Formula  Space group  System  Theory  Calculated lowest direct bandgap [eV]  experimental value
ordered Cd₀.₂Zn₀.₈S  I4̄m2, no. 119  -  HSE06 hybrid DFT  2.871  Cd0.2Zn0.8S (alloy, F-43m): band gap 3.25 eV (film, 190 nm, optical absorption)
ordered In₀.₁₂₅Ga₀.₇₅Sc₀.₁₂₅N  P4̄2m, no. 111  -  DFT (PBE)  1.512  -
2H-SiC  P63mc  -  GW (G0W0 from PBE)  4.988  SiC (3C, F-43m): smallest direct gap 6.0 eV (298 K)
B₆N₅As  R32, no. 155  -  GFN1-xTB (tight binding)  1.350  -
sulvanite-type TaCu₃S₄  -  -  HSEsol  3.413  -
monoclinic NaOH  -  (010) biaxial strain, ε = +1.5%  DFT (PBEsol)  2.863  -
ordered In₀.₇₅Al₀.₂₅P  P4̄3m, no. 215  (001) biaxial strain, ε = -2.4%  GW (G0W0 from PBEsol)  1.809  In0.75Al0.25P (alloy, P63mc): band gap 2.05 eV (nanostructure, 300 K, cathodoluminescence)
delafossite InCuO₂  R3̄m, no. 166  -3% [0001] uniaxial strain, lateral dimensions fixed  HSE06 hybrid DFT  2.691  -
InGa₂N₃  P3̄m1, no. 164  [112̄0] axis strained uniaxially by -2%  HSE06@PBE  2.111  -
TiSiO₄  C2, no. 5  [001] axis strained uniaxially by +3%  revPBE  3.587  -
InS  -  two-dimensional crystal  HSE06@PBE  2.957  -
ScSnGeSbSe5  P3m1  -1% biaxial strain in the (0001) plane  r2SCAN meta-GGA  0.826  -
Nb₂CaO₆  Pbcn, no. 60  (001) plane strained biaxially by +1.5%, remaining dimensions unchanged  PBE0@PBE  6.599  -
ordered Cs₀.₅Rb₀.₅Cl  P3̄m1, no. 164  -  GW (G0W0 from PBE)  7.622  -
GaInO₃  R3c, no. 161  -  HSE06@PBE  3.382  GaInO3 (β-Ga2O3 type, C2/m): band gap 3.3 eV (approximate)
Ca₄SbB₃O₁₀  Cm, no. 8  -  HSE06@PBE  4.906  -
Mg₂SiO₄  P3̄m1, no. 164  +2% [0001] uniaxial strain, lateral dimensions fixed  DFT (PBEsol)  4.489  unstrained Mg2SiO4 (forsterite, Pnma): optical gap 7.5 eV (single crystal, onset of absorption, possibly excitonic, band gap may be higher, optical transmission)
ordered Sc₀.₅Al₀.₅N  P3m1, no. 156  at a pressure of 3 GPa  HSE06 hybrid DFT  4.492  -
SnLi₂N₂  P3̄m1, no. 164  sheared by +1.12% between the [0001] and [11̄00] axes  GW (G0W0 from PBEsol)  3.207  -
cubic SnCsI₃  Pm3̄m, no. 221  -  B3PW91  0.833  -
SnZrHf₂Se₈  I4̄2m, no. 121  -  HSE06@PBE  1.690  -
Al₃AsSb₂  P3m1, no. 156  (101̄0) biaxial strain, ε = -2%  PBE+D3  0.337  -
TaK₃Sb₂O₉  P3̄m1, no. 164  -  PBE0@PBE  4.451  -
Mg3Zn5SSe7  Pm  +3% biaxial strain in the (010) plane, other dimensions held  PBE0@PBE  2.928  -